| Crystal | Functional | Cell volume per atom [A^3/atom] | measured |
|---|---|---|---|
| rutile-type iron(II) fluoride | OFR2 | 11.8 | volume 12.17 Å³/atom (diffraction) |